Simulation summary

formula  space group  case  measured  functional  remark  formation energy from the elements [eV per atom]
AlIn3PAs3  Pm  -  -  DFT (PBEsol)  -  -0.26
Ta3WV2C6  P-6, hexagonal  -  -  PET-OMAD-S (machine-learned potential)  -  -0.06
Sn6AgCuAu4  P3m1, trigonal  -  -  LAK  doubtful: it includes the strain energy of another functional's geometry  0.07
Zn2CdMg3O6  P3m1, trigonal  -  -  MACE-MPA-0 (machine-learned potential)  -  -2.07
Pt3PdGe4  Pm, monoclinic  -  -  DFT (PBE)  doubtful: it includes the strain energy of another functional's geometry  -0.45
InCa  I4/mmm, tetragonal  -  -  DFT (PBE)  doubtful: it includes the strain energy of another functional's geometry  -0.47
B19 IrMo  -  -  -  DFT (PBE)  -  -0.34
TaLaBa2O6  C2/m, monoclinic  -  -  DFT (PBE)  doubtful: it includes the strain energy of another functional's geometry  -3.20
ordered Hf0.75Zr0.25N  Pm-3m, cubic  -  -  r2SCAN meta-GGA  -  -1.98
ordered Si1.5Ge1.5N4  Pm, monoclinic  -  -  revPBE+D3(BJ)  -  -0.61
ordered Si0.5Ge0.5  Pm, monoclinic  -  -  PET-OMat-S (machine-learned potential)  -  0.02
BaSi6  Cmcm, orthorhombic  -  -  PW91  -  -0.13
ScYN2  Pmmn, orthorhombic  -  -  DFT-LDA  -  -2.15
GaIn2Sc3N6  P3m1, trigonal  -  -  DFT (PBEsol)  -  -0.95
Pt3SnS2Se6  P2/m, monoclinic  2D form, 1-layer-thick film  -  rev-vdW-DF2  doubtful: it includes the strain energy of another functional's geometry  -0.30
Ag3Co3Fe2  P4mm, tetragonal  -  -  PET-OMat-S (machine-learned potential)  -  0.23
sodium peroxide (NaO)  P-62m, hexagonal  -  formation enthalpy -505 kJ/mol for Na2O2, or -1.31 eV/atom (298 K)  MACE-MPA-0+D3(BJ) (machine-learned potential)  -  -1.31
NaO3Br  P213  -  formation enthalpy -334.1 kJ/mol (298.15 K, National Bureau of Standards evaluation of thermochemical measurements)  DFT (PBEsol)  -  -0.66
ordered Cs0.75K0.25TlO  P1, triclinic  -  -  PBEsol+D3(BJ)  doubtful: it includes the strain energy of another functional's geometry  -1.04
ordered GeS0.5Se0.5  P2_1/m, monoclinic  -  -  SevenNet-l3i5 (machine-learned potential)  doubtful: it includes the strain energy of another functional's geometry  -0.23
BiSbSeTe2  Cm  -  -  r2SCAN meta-GGA  -  -0.25
cesium triiodide (CsI3)  Pnma, orthorhombic  -  formation enthalpy -361 kJ/mol (orthorhombic)  DFT (PBEsol)  -  -1.08
Hf2VCN2  Imm2  -  -  DFT (PBEsol)  not the ground state; doubtful  -1.41
La2Be3As4  P-6m2, hexagonal  -  -  rSCAN  -  -0.75